According to PET-MAD-S 1.6 (machine-learned potential), tetragonal SrAgSeH (P4/nmm) has a GH of 24.79 GPa, a VRH Young's modulus of 63.32 GPa, an elastic modulus C11 of 94.58 GPa, an elastic modulus C12 of 26.33 GPa, an elastic modulus C13 of 33.24 GPa and an elastic modulus C33 of 59.03 GPa.
At the PBE+D3(BJ) level, monoclinic InSe shows a GH of 18.73 GPa, a VRH Young's modulus of 47.33 GPa, an energy relative to the R3m phase of -2.03 meV atom⁻¹ and a Poisson's ratio νH in the Hill approximation of 0.263.
According to PET-MAD-S 1.6 (machine-learned potential), K5Cl4I (P4/mmm) has a GH of 8.12 GPa, a VRH Young's modulus of 20.67 GPa, an elastic modulus C11 of 24.62 GPa, an elastic modulus C12 of 11.81 GPa, an elastic modulus C13 of 5.04 GPa and an elastic modulus C33 of 44.97 GPa.
According to DFT (PBEsol), wurtzite CdSe (P63mc) has a GH of 14.85 GPa, a VRH Young's modulus of 40.68 GPa, an elastic modulus C11 of 72.93 GPa, an elastic modulus C12 of 44.54 GPa and an elastic modulus C13 of 37.88 GPa. As measured, CdSe (P63mc) has a shear modulus of 15.3 GPa, a Young's modulus of 50 GPa, a C11 of 74.6 GPa (hexagonal, 298 K, ultrasound), a C12 of 45.16 GPa (hexagonal, single crystal, 298 K) and a C13 of 39.3 GPa (hexagonal, point group 6mm, single crystal).
According to SevenNet-l3i5 (machine-learned potential), orthorhombic bismuth vanadium oxide BiVO4 (Cmmm) has a GH of 62.79 GPa and a VRH Young's modulus of 165.1 GPa.
At the PBE+D3(BJ) level, marcasite-type FeSe2 (Pnnm) shows a GH of 100.6 GPa, a VRH Young's modulus of 240.3 GPa, a Poisson's ratio νH in the Hill approximation of 0.195, a longitudinal sound speed in the polycrystalline material of 6.008 km s⁻¹ and a speed of sound (shear waves, polycrystal) of 3.698 km s⁻¹.
At the PET-OMat-S (machine-learned potential) level, monoclinic scandium yttrium aluminum nitride Sc2YAlN4 (Cm) shows a GH of 113.2 GPa and a VRH Young's modulus of 277.1 GPa.
At the DFT (PBE) level, tetragonal intermetallic TiRuIrAl (P4mm) shows a GH of 95.52 GPa, a VRH Young's modulus of 250.1 GPa, an elastic modulus C11 of 295.2 GPa, an elastic modulus C12 of 212.2 GPa, an elastic modulus C13 of 137.3 GPa and an elastic modulus C33 of 403.8 GPa.
At the PET-OMat-S (machine-learned potential) level, tetragonal SnSi2Ge3 (I-4m2) shows a GH of 38.65 GPa, a VRH Young's modulus of 95.37 GPa, an elastic modulus C11 of 116.6 GPa, an elastic modulus C12 of 21.79 GPa, an elastic modulus C13 of 41.25 GPa and an elastic modulus C33 of 95.72 GPa.
According to PET-OMat-S (machine-learned potential), monoclinic zirconium niobium carbide ZrNbC (P2/m) has a GH of 84.06 GPa and a VRH Young's modulus of 214.4 GPa.
According to MACE-MPA-0 (machine-learned potential), rhombohedral gallium aluminum nitride Ga5AlN6 (R3) has a GH of 102.6 GPa, a VRH Young's modulus of 253.3 GPa, an elastic modulus C11 of 312.7 GPa, an elastic modulus C12 of 105.7 GPa, an elastic modulus C13 of 59.68 GPa and an elastic modulus C33 of 351.5 GPa.
At the SevenNet-l3i5 (machine-learned potential) level, In2GaAlO6 (R3) shows a GH of 77.21 GPa, a VRH Young's modulus of 202.7 GPa, an elastic modulus C11 of 311.9 GPa, an elastic modulus C12 of 144.3 GPa, an elastic modulus C13 of 109.6 GPa and an elastic modulus C33 of 280.5 GPa.
According to PET-OMAD-S (machine-learned potential), monoclinic yttrium gallium nitride YGa5N6 (P2/m) has a GH of 100.0 GPa, a VRH Young's modulus of 255.6 GPa, a Poisson's ratio νH in the Hill approximation of 0.278, a longitudinal sound speed in the polycrystalline material of 6.801 km s⁻¹, a speed of sound (shear waves, polycrystal) of 3.774 km s⁻¹ and a Debye temperature from elastic constants of 575.7 K.
At the SevenNet-0 (machine-learned potential) level, rock-salt SnTe shows a GH of 26.48 GPa, a VRH Young's modulus of 66.69 GPa, an elastic modulus C11 of 116.2 GPa, an elastic modulus C12 of 11.09 GPa, an elastic modulus C44 of 16.10 GPa and a Poisson's ratio νH in the Hill approximation of 0.259. When SnTe (Fm-3m) is measured, the shear modulus is 20.8 GPa (isotropic average of measured elastic constants), the Young's modulus is 51.2 GPa (ultrasonic pulse echo), the C11 is 109.3 GPa (cubic, 293 K), the C12 is 2.1 GPa (cubic, 293 K), the C44 is 11.33 GPa (rock salt, 300 K) and the Poisson's ratio is 0.267 (isotropic average of measured elastic constants).
At the PET-OMat-S (machine-learned potential) level, trigonal scandium ruthenium nitride Sc5RuN6 (P-3m1) shows a GH of 112.0 GPa, a VRH Young's modulus of 285.0 GPa, an elastic modulus C11 of 333.4 GPa, an elastic modulus C12 of 144.5 GPa, an elastic modulus C13 of 146.2 GPa and an elastic modulus C33 of 334.9 GPa.
According to SevenNet-l3i5 (machine-learned potential), tetragonal lead titanium niobium oxide Pb2TiNbO6 (P4/mmm) has a GH of 70.34 GPa, a VRH Young's modulus of 184.2 GPa, an elastic modulus C11 of 285.8 GPa, an elastic modulus C12 of 98.43 GPa, an elastic modulus C13 of 101.0 GPa and an elastic modulus C33 of 278.3 GPa.
At the MACE-MPA-0 (machine-learned potential) level, V3Mn3Ga2N2 (P-4m2) shows a GH of 73.85 GPa, a VRH Young's modulus of 189.5 GPa, an elastic modulus C11 of 255.7 GPa, an elastic modulus C12 of 83.12 GPa, an elastic modulus C13 of 96.20 GPa and an elastic modulus C33 of 246.0 GPa.
According to DFT (PBE), alpha-Ga2O3 (R-3c) has a GH of 86.71 GPa, a VRH Young's modulus of 227.2 GPa, an elastic modulus C11 of 351.8 GPa, an elastic modulus C12 of 161.1 GPa and an elastic modulus C13 of 113.7 GPa. Measurements on Ga2O3 (R-3c) find a Young's modulus of 283.4 GPa (film, (0001) face, nanoindentation). Measurements on Ga2O3 (β, C2/m) find a shear modulus of 88 GPa (298 K, Voigt average of measured single-crystal stiffnesses).
According to MACE-MPA-0 (machine-learned potential), orthorhombic PbSiCSn (Pmn21) has a GH of 14.83 GPa, a VRH Young's modulus of 39.00 GPa, a Poisson's ratio νH in the Hill approximation of 0.315, a longitudinal sound speed in the polycrystalline material of 2.772 km s⁻¹, a speed of sound (shear waves, polycrystal) of 1.441 km s⁻¹ and a Debye temperature from elastic constants of 173.3 K.
According to rVV10, rhombohedral tungsten oxide WO2 (R3m) has a GH of 62.72 GPa, a VRH Young's modulus of 158.5 GPa, an elastic modulus C11 of 507.3 GPa, an elastic modulus C12 of 168.4 GPa and an elastic modulus C13 of 15.51 GPa.
According to PET-MAD-S 1.6 (machine-learned potential), LiRhIn2 (Fm-3m) has a GH of 39.16 GPa, a VRH Young's modulus of 103.3 GPa, an elastic modulus C11 of 116.3 GPa, an elastic modulus C12 of 85.12 GPa, an elastic modulus C44 of 71.28 GPa and a Poisson's ratio νH in the Hill approximation of 0.320.
According to PET-OMat-S (machine-learned potential), rhombohedral calcium magnesium iron oxide CaMgFe4O8 (R3m) has a GH of 68.11 GPa, a VRH Young's modulus of 176.2 GPa, an elastic modulus C11 of 246.9 GPa, an elastic modulus C12 of 100.5 GPa, an elastic modulus C13 of 85.00 GPa and an elastic modulus C33 of 242.8 GPa.
At the MACE-MPA-0+D3(BJ) (machine-learned potential) level, HgZn5S6 (P3m1) shows a GH of 26.15 GPa, a VRH Young's modulus of 70.22 GPa, an elastic modulus C11 of 110.8 GPa, an elastic modulus C12 of 61.04 GPa, an elastic modulus C13 of 46.89 GPa and an elastic modulus C33 of 139.0 GPa.
At the DFT (PBEsol) level, orthorhombic ordered Ta0.5Nb0.5Bi (Imm2) (remark: doubtful) shows a GH of 45.31 GPa, a VRH Young's modulus of 121.2 GPa, a Poisson's ratio νH in the Hill approximation of 0.338, a longitudinal sound speed in the polycrystalline material of 3.796 km s⁻¹, a speed of sound (shear waves, polycrystal) of 1.878 km s⁻¹ and a Debye temperature from elastic constants of 222.8 K.
At the PET-OMat-S (machine-learned potential) level, cubic intermetallic Nb6PtAl (Pm-3) shows a GH of 60.67 GPa, a VRH Young's modulus of 161.7 GPa, an elastic modulus C11 of 273.6 GPa, an elastic modulus C12 of 104.7 GPa and an elastic modulus C44 of 48.52 GPa.
At the GFN1-xTB (tight binding) level, tetragonal ordered Ge0.75Si0.25 (P-4m2) shows a GH of 36.25 GPa, a VRH Young's modulus of 93.21 GPa, an elastic modulus C11 of 125.4 GPa, an elastic modulus C12 of 38.39 GPa, an elastic modulus C13 of 54.35 GPa and an elastic modulus C33 of 107.4 GPa.
At the PET-OMat-S (machine-learned potential) level, tetragonal ordered Sc0.5Al0.5N (P4/mmm) shows a GH of 164.1 GPa, a VRH Young's modulus of 390.2 GPa, an elastic modulus C11 of 454.7 GPa, an elastic modulus C12 of 55.06 GPa, an elastic modulus C13 of 123.8 GPa and an elastic modulus C33 of 368.3 GPa.
According to SevenNet-0 (machine-learned potential), cubic intermetallic MgPt4Sn (F-43m) has a GH of 18.20 GPa, a VRH Young's modulus of 52.62 GPa, an elastic modulus C11 of 171.0 GPa, an elastic modulus C12 of 155.8 GPa and an elastic modulus C44 of 32.20 GPa.
At the MACE-MPA-0 (machine-learned potential) level, cubic tantalum carbide Ta4C (Pm-3m) shows a GH of 50.74 GPa, a VRH Young's modulus of 142.9 GPa, an elastic modulus C11 of 324.9 GPa, an elastic modulus C12 of 224.5 GPa and an elastic modulus C44 of 51.11 GPa.
At the MACE-MPA-0+D3(BJ) (machine-learned potential) level, hexagonal B6N5P (P-6m2) shows a GH of 61.27 GPa, a VRH Young's modulus of 162.5 GPa, an elastic modulus C11 of 721.2 GPa, an elastic modulus C12 of 348.2 GPa, an elastic modulus C13 of 10.06 GPa and an elastic modulus C33 of 67.11 GPa.
At the PET-OMAD-S (machine-learned potential) level, monoclinic Zr6CN5 (C2/m) shows a GH of 138.3 GPa, a VRH Young's modulus of 346.8 GPa, a Poisson's ratio νH in the Hill approximation of 0.253, a longitudinal sound speed in the polycrystalline material of 7.577 km s⁻¹, a speed of sound (shear waves, polycrystal) of 4.355 km s⁻¹ and a Debye temperature from elastic constants of 630.0 K.
According to DFT (PBEsol), CaAl2Si2-type BaCd2As2 (P-3m1) has a GH of 28.83 GPa, a VRH Young's modulus of 72.85 GPa, an elastic modulus C11 of 96.30 GPa, an elastic modulus C12 of 29.69 GPa, an elastic modulus C13 of 30.63 GPa and an elastic modulus C33 of 87.82 GPa.